Calculated properties

According to DFT (PBEsol), GaIn5N6 (space group No. 156) has a cell volume per atom of 14.8 Å3/atom.

At the DFT-LDA level, In3As2Sb (space group No. 1) ((010) biaxial strain, ε = +1.5%) shows an energy relative to the unstrained structure of 4.350 meV/atom and an average in-plane stress (tensile positive) of 1.544 GPa.

According to rigid-ion Morse (force field), cubic BaSnO3 (space group Pm-3m) has a Hill-averaged shear modulus G_H of 92.40 GPa, a Young's modulus (Voigt–Reuss–Hill average) of 231.0 GPa, a Poisson's ratio ν_H in the Hill approximation of 0.250, an isotropic aggregate V_P of 6.210 km/s, a transverse elastic wave velocity in the polycrystal of 3.584 km/s and a Debye characteristic temperature from elastic data of 491.1 K. Experiment gives BaSnO3 (Pm-3m) a shear modulus of 99.9 GPa (cubic, ceramic), a Young's modulus of 244 GPa (powder, ultrasonic pulse-echo), a Poisson's ratio of 0.22 (cubic, ceramic, 298 K, about 95% dense, derived from measured E and G), a longitudinal speed of sound of 6373 m/s, or 6.373 km/s (cubic, ceramic, ultrasonic pulse-echo), a transverse speed of sound of 3814 m/s (cubic, ceramic, about 95% dense, ultrasonic pulse-echo) and a Debye temperature of 497 K (single crystal, calorimetric, flux-grown, undoped).

At the PET-OMAD-S (machine-learned potential) level, InGa3Al2N6 (space group No. 156) shows a Hill-averaged shear modulus G_H of 90.03 GPa, a Young's modulus (Voigt–Reuss–Hill average) of 230.2 GPa, an elastic stiffness c11 of 312.5 GPa, an elastic stiffness c12 of 109.8 GPa, an elastic stiffness c13 of 86.39 GPa and an elastic stiffness c33 of 368.4 GPa.

At the DFT (PBEsol) level, In2AlGaP4 (space group P3m1) shows a calculated band gap of 0.88 eV. Measurements on Al0.25Ga0.25In0.5P (alloy, F-43m) find a band gap of 2.25 eV (disordered alloy, at direct-indirect crossover composition).

At the PET-OMat-S (machine-learned potential) level, Fe7Co (space group No. 229) shows a cell volume per atom of 11.5 Å3/atom.

At the BLYP level, a 2D form of ferric oxychloride (FeOCl) (remark: not the ground state) shows a density of states within about 0.2 eV of the Fermi energy of 0.622 states/eV per atom, a spin polarization near the Fermi level of -8.50 % and a largest atomic spin magnetic moment of 3.932 μB.

At the r2SCAN meta-GGA level, In3Ga (space group Cmmm) (remark: doubtful) shows a mean magnitude of the group velocity on the Fermi surface of 12.02 10⁵ m/s.

According to DFT (PBEsol), ordered In0.5Ga1.5O3 (space group No. 146) has a cell volume per atom of 10.4 Å3/atom.

According to HSE06 hybrid DFT, Hf2N2O (space group No. 15) ((001) biaxial strain, ε = -2%) has a calculated band gap of 3.24 eV.

According to PBE+D3(BJ), ordered Na0.5Li0.5BO2 (space group No. 82) (-3.6% uniaxial strain parallel to [110]) has a calculated band gap of 6.96 eV.

According to DFT (PBEsol), magnesium germanium nitride (MgGeN2) (space group No. 160) ((0001) biaxial strain, ε = -0.75%) has a relative change in the (0001) interplanar spacing of 0.297 %.